DFT results

| crystal | space group | system | theory | calculated VBM–CBM gap [eV] | observed |
|---|---|---|---|---|---|
| trigonal Ga$_5$AlP$_4$As$_2$ | P3m1 | uniaxially strained by -2% along [11$\bar{2}$0] | hybrid DFT (HSE06) | 0.9 | - |
| rhombohedral MgGeN$_2$ | R$\bar{3}$m | - | HSE06@PBE | 3.6 | MgGeN2 (Pna21): band gap = 4.28 eV (film, optical transmittance) |
| rhombohedral KIn$_2$Cu$_3$P$_2$ | R$\bar{3}$m | - | DFT (LDA) | 0.0 | - |
| trigonal CaAgCl$_3$ | P$\bar{3}$1m | - | evGW0@r2SCAN | 5.9 | - |
| orthorhombic LaNiON | Pmmm | - | hybrid DFT (HSE06) | 0.0 | - |
| rhombohedral Ru$_2$Pt$_3$ | R$\bar{3}$m | - | DFT (r2SCAN) | 0.0 | - |
| cubic Ca$_2$Ru | Fm$\bar{3}$m | - | mBEEF | 0.0 | - |
| tetragonal Mg$_2$Pt$_5$Cu | I4/mmm | - | hybrid DFT (HSE06) | 0.0 | - |
| CsYHgF6 | P312 | +2% uniaxial strain along [0001] | DFT (r2SCAN) | 4.1 | - |
| orthorhombic B$_4$PAsSb$_2$ | Amm2 | biaxially strained by -0.75% in the (010) plane | vdW-DF3-opt2 | 0.6 | - |
| tetragonal HfZrZn$_2$ | P4/mmm | - | HISS | 0.0 | - |
| monoclinic Al$_2$In$_2$PAsSb$_2$ | Cm | uniaxially strained by -0.5% along [100] | HISS | 0.8 | - |